Benchmark for C9H9NO3S (P-1)

Volume. Calculations give 9.39 Å³/atom with r2SCAN+rVV10. Experiment gives 9.98 Å³/atom (296 K, diffraction).